Relaxed structures from a DFT study of Er on Al's site in Y3Al5O12 (Ia-3d)

They can include metastable forms and reference structures, such as a clean host or a free molecule. Learned potentials proposed many of the starting structures, and made any amorphous part.

A periodic cell (Al19ErO48Y12, charge +2), relaxed in DD-RSH-CAM:
80
Lattice="6.0052 6.0052 -6.0052 6.0052 6.0052 6.0052 6.0052 -6.0052 -6.0052" pbc="T T T"
O 11.506 -0.445 -10.278
Al 10.383 -0.252 -8.836
O 13.155 2.309 -8.719
O 9.437 1.161 -8.455
Al 11.999 2.957 -7.534
O 8.489 3.378 -7.237
O 7.768 -0.304 -6.576
O 11.4 1.778 -6.395
O 12.587 4.184 -6.388
O 6.728 -3.832 -6.287
Al 8.971 -1.473 -6.02
Y 9.046 1.524 -6.027
Al 9.121 4.499 -6.006
Y 14.813 4.504 -6.042
O 6.527 1.929 -5.677
O 10.21 -0.362 -5.453
O 13.756 6.391 -5.378
O 7.996 5.668 -5.333
O 5.305 4.407 -5.108
O 14.382 2.621 -4.794
O 9.645 3.34 -4.789
O 8.459 -2.566 -4.747
Y 6.148 -2.633 -4.488
Y 11.986 2.968 -4.497
O 12.352 0.611 -4.279
Al 6.031 2.908 -4.347
O 6.365 -0.443 -4.213
O 11.618 5.425 -4.231
O 8.665 1.206 -3.606
O 15.225 4.713 -3.534
O 9.374 7.235 -3.548
O 13.264 8.421 -3.39
O 4.78 2.374 -3.271
O 7.261 3.55 -3.315
Y 10.453 -0.117 -3.164
Al 3.091 -3.023 -3.045
Al 7.514 0.049 -2.969
Al 9.048 2.975 -2.975
Al 14.922 2.965 -2.976
Y 7.575 5.918 -2.959
Al 10.516 6.018 -3.012
Y 13.482 6.014 -3.045
Al 9.011 8.993 -2.991
Y 4.487 0.05 -2.946
O 4.837 -2.367 -2.663
O 13.163 3.647 -2.669
O 10.816 2.408 -2.569
O 8.558 -1.264 -2.449
O 2.542 1.169 -2.413
O 9.4 4.796 -2.418
O 6.402 0.621 -1.757
O 5.674 5.394 -1.753
O 11.648 6.662 -1.824
Y 12.068 8.936 -1.619
Al 11.977 3.189 -1.504
Y 6.049 2.993 -1.442
O 8.4 2.677 -1.184
O 3.558 3.379 -1.198
O 9.634 8.713 -1.172
O 9.999 0.302 -0.751
O 4.266 -0.335 -0.624
O 7.827 6.373 -0.618
O 11.367 4.373 -0.373
Er 12.105 0.205 -0.28
Al 5.999 0.002 0.003
Al 8.955 1.506 -0.014
Y 9.05 4.519 0.011
Al 6.024 6.02 -0.02
Al 11.968 6.122 -0.021
Al 9.011 7.532 -0.002
Y 3.137 1.559 0.105
O 5.418 1.807 0.383
O 6.611 4.233 0.391
O 10.224 6.442 0.6
O 9.715 2.563 1.183
Al 6.03 3.017 1.495
O 8.723 4.774 2.318
O 4.78 3.545 2.611
Al 7.533 5.952 2.821
O 6.381 5.196 3.922

A periodic cell (Al19ErO48Y12), relaxed in DD-RSH-CAM with forces of up to 0.13 eV/Å left:
80
Lattice="6.0052 6.0052 -6.0052 6.0052 6.0052 6.0052 6.0052 -6.0052 -6.0052" pbc="T T T"
O 11.649 0.745 -9.989
Al 10.498 0.023 -8.901
O 13.243 2.444 -8.628
O 9.33 1.217 -8.363
Al 12.006 2.996 -7.514
O 8.443 3.4 -7.196
O 7.785 -0.393 -6.6
O 6.752 -3.982 -6.371
O 11.419 1.779 -6.4
O 12.595 4.2 -6.368
Y 14.931 4.482 -6.058
Al 9.002 -1.507 -6.014
Al 6.006 0 -6.007
Y 8.98 1.501 -6.018
Al 9.117 4.491 -5.984
O 6.636 1.743 -5.648
O 10.207 -0.361 -5.423
O 13.753 6.364 -5.377
O 8.028 5.64 -5.261
O 8.451 -2.619 -4.776
O 14.424 2.645 -4.796
O 9.656 3.322 -4.792
Y 6.057 -2.918 -4.485
Al 5.984 2.895 -4.492
Y 12.001 2.975 -4.503
O 12.371 0.63 -4.265
O 6.368 -0.582 -4.201
O 11.617 5.413 -4.228
O 8.65 1.211 -3.596
O 15.413 4.816 -3.57
O 9.392 7.238 -3.564
O 7.197 3.569 -3.402
O 13.223 8.417 -3.365
O 4.791 2.356 -3.324
Y 10.49 -0.051 -3.088
Al 3.004 -3.002 -3.005
Y 4.501 0.011 -2.977
Al 7.514 0.007 -2.998
Al 3.004 3.003 -3.004
Al 9.01 3.003 -3.004
Al 10.503 5.999 -3.011
Y 13.514 5.995 -3.031
Y 7.534 6.057 -2.919
O 13.228 3.651 -2.684
O 4.797 -2.412 -2.645
O 10.822 2.436 -2.606
O 8.627 -1.231 -2.445
O 2.605 1.191 -2.438
O 9.369 4.794 -2.413
O 6.399 0.592 -1.781
O 11.649 6.589 -1.807
O 5.649 5.377 -1.744
Y 6.018 3.032 -1.504
Al 12.034 3.111 -1.516
Y 11.961 8.923 -1.528
O 8.363 2.682 -1.217
O 3.595 3.362 -1.212
O 9.568 8.626 -1.233
O 9.989 0.364 -0.747
O 4.265 -0.36 -0.632
O 7.812 6.367 -0.585
O 11.382 4.264 -0.361
Al 6.006 0 -0.001
Y 3.087 1.522 0.05
Al 8.901 1.514 -0.024
Y 9.038 4.505 0.009
Al 6.007 6.005 -0.001
Al 9.016 7.514 0.005
O 5.423 1.806 0.359
O 6.599 4.226 0.392
O 11.268 9.988 0.362
O 10.233 6.4 0.592
O 9.575 2.605 1.188
Al 6.013 3.009 1.506
O 8.688 4.789 2.354
O 4.775 3.562 2.618
Al 7.522 5.983 2.893
Al 3.004 3.003 3.001
O 6.371 5.26 3.981
Er 6.007 6.006 6.002

A periodic cell (Al19ErO48Y12, charge +1, net moment 1 μB), relaxed in DD-RSH-CAM:
80
Lattice="6.0052 6.0052 -6.0052 6.0052 6.0052 6.0052 6.0052 -6.0052 -6.0052" pbc="T T T"
O 11.617 0.733 -10.025
Al 10.476 0.028 -8.916
O 13.214 2.489 -8.699
O 9.299 1.218 -8.365
Al 12.012 3.021 -7.513
O 8.399 3.399 -7.176
O 7.785 -0.423 -6.595
O 11.439 1.798 -6.413
O 12.615 4.206 -6.362
O 6.839 -3.909 -6.271
Al 9.101 -1.444 -6.129
Al 5.998 -0.03 -5.995
Al 12.021 0.028 -6.029
Y 8.968 1.513 -6.008
Al 9.119 4.475 -5.975
Y 14.952 4.499 -6.015
Al 12.023 5.993 -6.012
O 6.621 1.729 -5.649
O 10.233 -0.31 -5.462
O 13.758 6.37 -5.372
O 8.039 5.643 -5.265
O 14.429 2.639 -4.786
O 9.66 3.307 -4.783
O 8.758 -2.542 -4.737
Y 5.813 -2.973 -4.463
Al 5.989 2.898 -4.492
Y 12.009 2.97 -4.502
O 12.375 0.631 -4.273
O 6.376 -0.649 -4.203
O 11.606 5.417 -4.226
O 8.635 1.198 -3.59
O 15.398 4.813 -3.575
O 9.37 7.238 -3.53
O 7.201 3.57 -3.406
O 13.175 8.442 -3.355
O 4.789 2.348 -3.337
Y 10.473 -0.016 -3.094
Y 4.499 0.011 -2.985
Al 7.507 -0.025 -2.993
Al 9.013 2.995 -2.997
Al 10.494 5.989 -3
Y 13.493 5.988 -3.036
Al 14.963 9.021 -2.972
Y 7.516 6.032 -2.949
Al 8.981 8.98 -2.889
O 13.235 3.647 -2.676
O 4.746 -2.412 -2.597
O 10.848 2.411 -2.584
O 8.636 -1.237 -2.404
O 2.593 1.174 -2.418
O 9.357 4.782 -2.418
O 6.392 0.58 -1.789
O 5.637 5.385 -1.764
O 11.643 6.574 -1.793
Y 6.029 3.015 -1.524
Al 12.064 3.108 -1.494
Y 11.955 8.899 -1.505
O 8.362 2.677 -1.217
O 3.614 3.342 -1.237
O 9.586 8.627 -1.202
O 10.016 0.382 -0.722
O 4.266 -0.375 -0.628
O 7.813 6.384 -0.609
O 11.348 4.24 -0.355
Er 0.036 0.013 -0.036
Y 3.143 1.478 0.028
Al 8.901 1.517 -0.023
Y 9 4.515 -0.012
Al 9.016 7.505 0.027
O 5.428 1.793 0.344
O 6.591 4.231 0.37
O 11.303 10.013 0.361
O 10.226 6.383 0.607
O 9.556 2.613 1.205
Al 6.006 3.01 1.472
O 8.677 4.782 2.356
O 4.686 3.573 2.515
Al 7.511 5.973 2.887
Al 9.008 8.998 2.991
O 6.334 5.238 3.954
